First-principles data

NaVWO6 in R3
functional: r2SCAN+rVV10
atomic volume: 11.8 A^3/atom

CsKTeO₃ in No. 164
functional: r2SCAN+rVV10
atomic volume: 21.9 A^3/atom

ZnAu₂O₄ in No. 14
functional: DFT (r2SCAN)
atomic volume: 12.3 A^3/atom

MgSnGeO₅ in No. 15
functional: DFT (r2SCAN)
atomic volume: 12.9 A^3/atom

K₃Au₄Zn₅ in No. 160
functional: r2SCAN+rVV10
atomic volume: 20.8 A^3/atom

Föppl-structure Li₂O₂
functional: optB86b-vdW
atomic volume: 8.1 A^3/atom
expt.: volume = 8.37 Å³/atom (diffraction)

Sr₃YS₄ in No. 166
functional: DFT (r2SCAN)
atomic volume: 25.5 A^3/atom

Rb₂PdTe₂ in No. 71
functional: r2SCAN+rVV10
atomic volume: 36.9 A^3/atom

Cs₂AuP in No. 63
functional: r2SCAN+rVV10
atomic volume: 33.7 A^3/atom

ordered K₀.₅Na₀.₅H in No. 141
functional: r2SCAN+rVV10
atomic volume: 18.0 A^3/atom

CaPb2Br6 in P-62m
functional: r2SCAN+rVV10
atomic volume: 27.9 A^3/atom

GaTeCl in No. 62
functional: r2SCAN+rVV10
atomic volume: 30.0 A^3/atom
expt.: GaTeCl (Pnnm): volume = 28.80 Å³/atom (diffraction)

Li₂SrTl in No. 225
functional: DFT (r2SCAN)
atomic volume: 24.5 A^3/atom

Tl₂NiSiS₄ in No. 140
functional: r2SCAN+rVV10
atomic volume: 22.4 A^3/atom

half-Heusler LuPtSb
functional: DFT (r2SCAN)
atomic volume: 22.8 A^3/atom

RaOs₄Sb₁₂ in No. 204
functional: DFT (r2SCAN)
atomic volume: 24.6 A^3/atom